| Compound | Space group | Case | experimental value | Theory | Calculated E_g (direct) [eV] |
|---|---|---|---|---|---|
| rubidium cadmium fluoride (Rb2CdF4) | I4/mmm | biaxial ε_∥ = +1.6%, (001) plane | - | HSEsol | 6.843 |
| CaHOF | R3m | biaxial ε_∥ = +0.8%, (0001) plane | - | r²SCAN | 5.498 |
| cubic AlN | F-43m | [001], [110] shear strain component = +2.4% | AlN (F-43m): smallest direct gap = 5.93 eV (film, spectroscopic ellipsometry) | AM05 | 4.016 |
| CuSi2P3 | Imm2 | - | - | PBE0 | 1.010 |
| In2HfCl2Br4 | C2/m | - | - | rev-vdW-DF2 | 2.672 |
| magnesium cadmium mercury telluride (MgCd2HgTe4) | Pm | at a pressure of 6 GPa | - | PBEsol | 0.789 |
| scandium indium aluminum nitride (ScIn2AlN4) | Cmmm | at a pressure of 4.5 GPa | - | r²SCAN | 1.690 |
| GeSi3 | P-4m2 | at 2 GPa | - | revPBE0 | 1.896 |
| magnesium oxide (MgO2) | Cmcm | - | MgO2 (Pa-3): optical gap = 4.41 eV (nanostructure, UV-Vis absorption) | LDA | 2.336 |
| ScAgSe2 | P-421m | - | - | DD-r2SCANH | 1.269 |
| magnesium cadmium zinc oxide (Mg2CdZnO4) | Cm | biaxial ε_∥ = +1%, (001) plane | - | PBEsol | 1.331 |
| pyrite-type MgSe2 | Pa-3 | - | - | DD-PBE0 | 2.676 |
| GaB3As3Sb | P3m1 | - | - | B3PW91 | 1.442 |
| Na2TaNbO6 | Imm2 | - | - | LDA | 2.136 |
| SrSnP2O8 | P-3 | - | - | BLYP | 3.651 |
| KAuSe2O8 | P-1 | - | - | PBE0 | 4.714 |
| SrPbTi2SnO8 | Cm | constrained to the SrCaTi2SnO8 lattice | - | HSE06 | 3.309 |
| HfTiSi2O8 | C222 | -0.75% axial strain in the [010] direction | - | r2SCAN+D3(BJ)-ATM | 2.822 |
| silver aluminum sulfide (AgAlS2) | P3m1 | (0001) in-plane biaxial strain of +3%, no out-of-plane cell relaxation | unstrained AgAlS2 (I-42d): band gap = 3.13 eV (single crystal, room-temperature gap) | HISS | 3.459 |
| magnesium zinc oxide (MgZnO2) | Pmmn | biaxial ε_∥ = +0.75%, (100) plane | MgZnO2 (alloy, P63mc): band gap = 4.5 eV (film) | PBEsol | 2.773 |
| chalcostibite CuSbS2 | Pnma | -0.5% uniaxial strain along [001] | unstrained CuSbS2 (Pnma): smallest direct gap = 1.6 eV (300 K, optical absorption) | DD-RSH-CAM | 1.702 |
| Sr3Sn2O7 | Cmmm | - | - | HSE06 | 3.846 |
| barium calcium silver arsenide (BaCaAg2As2) | P-3m1 | - | - | revPBE0+SOC | 1.038 |
| cesium potassium zinc antimonide (Cs2K2ZnSb2) | R-3m | - | - | SOGGA | 1.234 |
| CuCNSe | R3m | - | - | vdW-DF-cx | 2.548 |
| calcite CaCO3 | R-3c | +2.25% biaxial strain in the (10-10) plane | - | HSE06 | 7.192 |
| Al4PAs2Sb | P-42m | +1.2% axial strain in the [110] direction | - | HSE06 | 1.220 |
| lanthanum vanadium oxide (LaVO4) | Pban | - | - | HSE06 | 4.015 |
| potassium aluminum thallium telluride (K2AlTlTe4) | I-42m | - | - | DD-r2SCANH | 1.739 |
| LaZnPO | R-3m | constrained to the YZnPO lattice | unstrained LaZnPO (P4/nmm): band gap = 1.5 eV (approximate) | HSE06 | 2.309 |
| GeSbS3 | R-3 | - | - | HSEsol | 0.831 |
| indium aluminum antimonide (InAlSb2) | P-4m2 | biaxial ε_∥ = -0.8%, (001) plane | - | DD-RSH-CAM | 1.118 |